Computed values

compound, symmetry, system, method, remark, result, experiment
rhombohedral ordered Mg0.5Cd0.5Te, R3m, under biaxial strain of -2% in the (0001) plane, DFT (PBE), -, electron effective mass m* 0.12 m_0, -
trigonal ReSeTe, P-3m1, -, rVV10, -, C13 19.68 GPa; C33 56.31 GPa; C44 13.03 GPa; maximum local spin moment 0.538 μB; ν_VRH 0.364, -
BeLu2P2S, P-6m2, -, PET-MAD-S 1.6+D3(BJ) (machine-learned potential), without LO-TO splitting, highest Γ-point phonon frequency 919 cm⁻¹, -
cubic Fe, I-43m, -, r2SCAN meta-GGA, -, magnetic moment per atom 2.71 μB per atom, Fe (Im-3m): saturation moment per atom = 2.22 μB (bulk)
monoclinic ZrSi3O8, C2/m, -, SevenNet-l3i5 (machine-learned potential), -, formation energy per atom -2.63 eV atom⁻¹, -
pyrochlore Hf2La2O7, Fd-3m, -, HSE06 hybrid DFT, -, calculated lowest direct band-gap energy E_dir 5.974 eV, -
Ni3Ag3In2, Pm, -, PET-OMat-S (machine-learned potential), without LO-TO splitting, highest Γ-point phonon frequency 200 cm⁻¹, -
SnPbO2, -, "atomically thin sheet, uniaxially strained in-plane by +2%, normal to a shortest lattice vector", DFT (PBE), -, in-plane transverse strain -1.621 %, -
CaNdZnTaO6, F-43m, on the lattice of SrNdZnTaO6, DFT (PBE), -, calculated E_g 0.00 eV, -
α-Ti, P6_3/mmc, under biaxial strain of -1.6% in the (10-10) plane, DFT (PBE), -, calculated E_g 0.00 eV, "unstrained Ti (P63/mmc): band gap = 0 eV (a metal, no gap)"
orthorhombic ordered Ba0.5Ca0.5RuO3, Imm2, cell parameters taken from BaSrRu2O6, DFT-LDA, -, magnetic moment per atom 0.30 μB per atom, -
trigonal ZnCd2Se3, P3m1, -, PBE0@PBE, -, calculated lowest direct band-gap energy E_dir 2.087 eV, "ZnCd2Se3 (alloy, P63mc): band gap = 1.99 eV (295 K, photoluminescence)"
Hg4S3Te, P-4m2, Pmm2 order, SevenNet-l3i5 (machine-learned potential), -, cell volume per atom 29.3 Å3/atom, -
orthorhombic Al3MgB8, Pmmm, -, DFT (PBE), -, formation energy per atom -0.10 eV atom⁻¹, -
tetragonal CaAg2SiO4, I-42m, -, SevenNet-0 (machine-learned potential), without LO-TO splitting, highest Γ-point phonon frequency 808 cm⁻¹, -
orthorhombic SnTiSe4, Pmc2_1, -, rVV10, -, cell volume per atom 25.2 Å3/atom, -